First-principles data

With r²SCAN, we obtain for tetragonal TiSi$_3$C$_4$ in P$\bar{4}$m2, No. 115 (external pressure of 16 GPa) a relative volume variation of -6.525 %.
Calculations on trigonal ZrMoN in P31m, No. 157 with PET-OMat-S (machine-learned potential) yield a K$_0$ of 217 GPa.
Calculations on tetragonal MgTa$_2$Ti in P4/mmm, No. 123 with HISS+SOC yield a frequency of the lowest Γ-point optical mode (negative values denote imaginary frequencies) of 78.40 cm⁻¹.
Calculations on tetragonal CsRbHfBr$_6$ in I$\bar{4}$, No. 82 with PET-MAD-S 1.6 (machine-learned potential) yield a mean atomic volume of 35.2 Å3/atom.
With r²SCAN, we obtain for CaSO4 in Pmn21 (remark: without LO-TO splitting) a highest Γ-point phonon frequency of 1153 cm⁻¹. Experiment gives CaSO4 (Cmcm) a highest zone-centre phonon of 1160 cm⁻¹ (Raman).
With LDA, we obtain for trigonal TiAs$_2$O$_6$Br$_2$ in P$\bar{3}$, No. 147 (remark: doubtful) a hole eff. mass (directional harmonic avg.) of 2.250 m0.
With HSE06, we obtain for tetragonal Ir$_4$GeSi in P4/mmm, No. 123 (with the lattice vectors of Ni$_4$GeSi) a theoretical electronic band gap of 0.00 eV.
With PBEsol, we obtain for ordered K₀.₅Rb₁.₅PdH₂ in Amm2 (ε_[010] = -2.4%, uniaxial) a mean atomic volume of 21.8 Å3/atom.